Calculated properties

## spinel MgO4Rh2 (Fd-3m, No. 227)
DD-RSH-CAM with spin-orbit coupling results
calculated band gap: 4.19 eV

## AgGaHg2Se4(001) surface (I-42m, No. 121)
DFT (r2SCAN) results
ionization potential: 5.47 eV

## In6O12W (R-3, No. 148)
r²SCANh results
volume: 12.2 Å³ per atom
expt.: volume 12.19 Å³/atom (diffraction)

## δ′-O3SiSr, copper interstitial defect (Cu_i)
the study of a defect (r²SCAN, against HSE06's band edges) results
defect's formation energy in mid-gap, under the growth that favours it: 2.52 eV
interstitial's formation energy in mid-gap, from its element: 2.52 eV

## B4Be2Mo5 (Cmmm, No. 65)
DFT (r2SCAN) results
bulk modulus: 289 GPa

## Pr3CuSi3 (Imm2), (001) surface
r²SCAN+rVV10 results
surface energy: 0.87 J/m²

## C2Nb2V(20-1) surface (C2/m, No. 12)
DFT-PBEsol results
surface energy: 2.25 J/m²

## Ge3Pd5Sc2 (Cmc21, No. 36)
DFT (r2SCAN) results
density: 8.52 g/cm³
energy above competing phases: 46 meV/atom
cohesive energy: 4.77 eV/atom
states at Fermi level: 0.52 per eV per atom